[LDA] PbCdTe2 (11-20) (space group R-3m, rhombohedral), slab thickness = 8.8 Å: E_vac − E_CBM = 4.5 eV
[SevenNet-0 (machine-learned potential)] NbMo3As4 (space group Pm, monoclinic), neutral vacancy on the Mo sublattice (V_Mo) (site 3 of 3), 32-atom supercell, -1% in-plane biaxial strain, (001)-oriented in the ordered crystal's frame, pure-element reservoirs: ΔEf = 0.5 eV
[PBE] RhAsSe3 (space group C2/m, monoclinic): density of electronic states g(E) within roughly 0.4 eV on either side of the Fermi level = 0.170 states/eV per atom
[LDA] K2NaCl3 (space group P-3m1, trigonal), Se atom occupying a Cl lattice site (Se_Cl) (next to 6 K), on 1 of 12 sublattice sites: total magnetization of the cell = 1 μB, maximum local spin moment = 0.903 μB
[PBEsol] brookite TiO2 (010) (space group Pbca, orthorhombic), slab thickness = 9.2 Å: calculated energy gap = 2.6 eV; vs measured: bulk TiO2 (brookite, Pbca): band gap = 3.0 eV
[vdW-DF-cx] MnP-type WP (001) (space group Pnma, orthorhombic), slab thickness = 9.3 Å: electron work function = 5.0 eV
[WC] RbKTiCl6 (space group F-43m), V substituting for Ti, 1 in 4: total magnetization of the cell = 1 μB, maximum local spin moment = 0.992 μB
[PBE] Pd (space group Fm-3m), (111) surface, 11.4 Å film: density of electronic states g(E) within roughly 0.2 eV on either side of the Fermi level = 2.325 states/eV per atom
[PBE] SnPbSi2Ge4 (space group Fmm2, orthorhombic): calculated energy gap = 0.0 eV
[PET-OMat-S (machine-learned potential)] CdHg5S5Se (space group P3m1, trigonal), P atom occupying a S lattice site (P_S) (site 3 of 5), on 1 of 15 sublattice sites: ΔE_sub = 1.0 eV
[LDA] chalcopyrite CuAlS2 (110) (space group I-42d, tetragonal), slab thickness = 7.4 Å: E_vac − E_CBM = 3.8 eV
[PBE+D3(BJ)] Al2PAs (space group P3m1), (11-20) surface, 7.9 Å film: E_vac − E_CBM = 3.8 eV
[PBEsol] In2Ga4AlAuSb8 (space group Cm, monoclinic): calculated energy gap = 0.0 eV
[HSE06@PBE] Mo2SBr2 (space group Cmcm, orthorhombic), Cl atom occupying a Br lattice site (Cl_Br) (2-fold site), on 1 of 12 sublattice sites: calculated widest gap in the density of states around EF = 1.825 eV, calculated energy separation between the highest filled and lowest empty states = 1.825 eV; vs measured: undoped Mo2SBr2 (Cmcm): band gap = 1.64 eV (292 K, scanning tunnelling spectroscopy)
[PBE] In5P3As2 (100) (space group Imm2, orthorhombic), slab thickness = 8.6 Å: nearest-neighbor distance averaged over all atoms = 2.573 Å, film thickness (nucleus to nucleus) = 7.131 Å, minimum distance between any two atoms = 2.544 Å
[PBE] MgCd2Te3 (space group P3m1, trigonal): E_form = -0.6 eV per atom
[PBE] Nb4ZnAg2Al6Si3 (space group Pmm2, orthorhombic): mean atomic volume = 16 Å3/atom
[PBEsol] B1 CdO (001), slab thickness = 11.8 Å: nearest-neighbor distance averaged over all atoms = 2.345 Å, film thickness (nucleus to nucleus) = 9.415 Å, minimum distance between any two atoms = 2.336 Å
[rev-vdW-DF2] MnBi2P2I2 (space group R-3m, rhombohedral), atomically thin sheet, 1L nanosheet (remark: doubtful): density of electronic states g(E) within roughly 0.2 eV on either side of the Fermi level = 0.139 states/eV per atom, spin polarization P close to the Fermi level = -13.92 %
[r2SCAN] SnSi5 (space group Imm2, orthorhombic): lattice parameter along the a axis = 3.968 Å, b lattice parameter = 11.91 Å, c-axis lattice parameter = 5.635 Å
[r2SCAN] marcasite-type OsSb2: E_form = -0.1 eV per atom; vs measured: formation enthalpy = -22.2 kJ/mol, or -0.0767 eV/atom (powder, high-temperature direct synthesis calorimetry)
[r2SCAN] beta-GaS (space group P63/mmc): calculated Eg^dir = 2.185 eV; vs measured: smallest direct gap = 3.05 eV (hexagonal)
[PBE] face-centered cubic Ni (311), slab thickness = 9.4 Å: electron work function = 4.7 eV; vs measured: Ni (Fm-3m): work function = 4.96 eV (average value)
[PBEsol] wurtzite AlP (10-10) (space group P6_3mc, hexagonal), slab thickness = 6.7 Å: ionisation energy = 5.8 eV